How well do first-principles methods describe K2WO4 (C2/m)?

Volume
- calculated, DFT (PBE): 19.33 Å³/atom
- calculated, r2SCAN0: 18.12 Å³/atom
- calculated, r2SCAN meta-GGA: 18.26 Å³/atom
- calculated, BEEF-vdW: 19.78 Å³/atom
- calculated, PBE0: 18.82 Å³/atom
- calculated, DFT-LDA: 16.84 Å³/atom
- calculated, the RPA on the volume (on r2SCAN's orbitals): 18.07 Å³/atom
- calculated, MACE-MPA-0 (machine-learned potential): 19.83 Å³/atom
- calculated, r2SCAN+rVV10: 17.75 Å³/atom
- calculated, DFT (PBEsol): 18.23 Å³/atom
- calculated, AM05: 18.9 Å³/atom
- calculated, r2SCAN+D3: 17.87 Å³/atom
- calculated, HSE06 hybrid DFT: 18.83 Å³/atom
- calculated, HSEsol: 17.98 Å³/atom
- lab: 18.36 Å³/atom (diffraction)

Highest zone-center phonon (calculated without LO-TO splitting)
- calculated, DFT (PBEsol): 924.5 cm⁻¹
- calculated, PET-OMAD-S (machine-learned potential): 915.9 cm⁻¹
- calculated, r2SCAN meta-GGA: 942 cm⁻¹
- lab: 927 cm⁻¹ (powder, Raman spectroscopy)

Formation energy
- calculated, PET-OMATPES (a learned potential that was trained on r2SCAN), at its own relaxed structure and not DFT's: -2.354 eV/atom
- calculated, DFT (PBEsol): -2.222 eV/atom
- calculated, r2SCAN+rVV10, corrected for spin-orbit coupling: -2.382 eV/atom
- calculated, r2SCAN meta-GGA: -2.372 eV/atom
- calculated, PBE0: -2.211 eV/atom
- calculated, DFT (PBE): -2.223 eV/atom
- calculated, B3LYP: -2.409 eV/atom
- calculated, HSE06 hybrid DFT: -2.207 eV/atom
- calculated, BEEF-vdW, with its ensemble's spread: -2.285 eV/atom
- calculated, PET-MAD (a learned potential that was trained on r2SCAN), at its own relaxed structure and not DFT's: -2.387 eV/atom
- calculated, r2SCAN+D3: -2.389 eV/atom
- calculated, r2SCAN+rVV10: -2.388 eV/atom
- calculated, DFT-LDA: -2.419 eV/atom
- calculated, HSEsol: -2.217 eV/atom
- lab: -1581.6 kJ/mol, or -2.3417 eV/atom (formation enthalpy, monoclinic, 298 K)
- lab: -1581 kJ/mol, or -2.341 eV/atom (formation enthalpy)

Density
- calculated, DFT (PBEsol): 4.242 g/cm³
- calculated, DFT (PBE): 4 g/cm³
- calculated, r2SCAN+U: 4.23 g/cm³
- calculated, derived from the RPA on the volume (on r2SCAN's orbitals): 4.28 g/cm³
- calculated, r2SCAN+rVV10: 4.36 g/cm³
- calculated, r2SCAN meta-GGA: 4.24 g/cm³
- lab: 4.208 g/cm³ (monoclinic)